Simulation summary

Formula & Symmetry & Functional & Result & experiment \\
\hline
KLi$_{2}$(CO$_{3}$)F & P6$_{3}$22 & HSE06+D3 & cell volume per atom 12.2 Å3/atom & - \\
silver subfluoride (Ag2F) & P-3m1 & DFT (PBEsol) & phonon-limited temperature coefficient of resistivity α (300 K) 0.36 % per K & - \\
NbFeRh$_{2}$ & P4/mmm & r2SCAN meta-GGA & heat of formation -0.34 eV atom⁻¹ & - \\
Ni$_{2}$BiTe & P$\bar{6}$m2 & r2SCAN meta-GGA & cell volume per atom 18.7 Å3/atom & - \\
Na$_{5}$VS$_{4}$Cl$_{2}$ & Amm2 & r²SCAN, of the electrons alone, at long wavelengths & optical anisotropy Δn 0.150; refractive index n 1.863 & - \\
TbZrSb & I4/mmm & r2SCAN meta-GGA & calculated density 8.09 g/cm^3; decomposition energy (negative if stable) -3 meV per atom; Fermi-level density of states 0.96 per eV per atom & - \\
ScCrB$_{4}$ & Cmmm & time-dependent LDA & energy of the dominant peak in the electron energy-loss spectrum from time-dependent DFT 22.5 eV & - \\
Y$_{2}$AsS & R$\bar{3}$m & r2SCAN meta-GGA & calculated density 5.16 g/cm^3; decomposition energy (negative if stable) 3 meV per atom; Fermi-level density of states 0.30 per eV per atom & - \\
Ba$_{2}$ZrNb$_{4}$O$_{9}$ & P4/mmm & r2SCAN meta-GGA & ω$_{log}$ (r2SCAN) 29.6 meV; λ⟨ω²⟩ (r2SCAN) 314 meV² & - \\
PtZnGe & F$\bar{4}$3m & r2SCAN meta-GGA & hyperbolic bandwidth 0.00 eV; C* (CIE L*C*h) 37; CIE L* 87; redness (a*) -1; b* (yellowness/blueness) 37; smallest principal plasma frequency ħω_p 7.91 eV & - \\
Li2Pd3H3 & I4/mmm & linear response in r²SCAN & λ 0.50 & - \\
NbAlB$_{4}$ & P6/mmm & r2SCAN meta-GGA & room-temperature resistivity 8.1 μΩ cm & - \\
LiSrBiTe & P4/nmm & r²SCAN+rVV10 & smallest principal plasma frequency ħω_p 0.12 eV; flat-surface solar absorptance 48 %; localized surface plasmon resonance quality factor −ε$_{1}$/ε$_{2}$ at 633 nm 0.00; reflectivity R(λ = 633 nm) 53 % & - \\
RhZn & Pm-3m & r2SCAN meta-GGA & heat of formation -0.44 eV atom⁻¹ & - \\
beta-digallium triselenide & - & optB86b-vdW & cell volume per atom 25.0 Å3/atom & volume = 24.56 Å³/atom (diffraction) \\
Si$_{12}$O$_{23}$ & C2 & r2SCAN meta-GGA & heat of formation -2.95 eV atom⁻¹ & - \\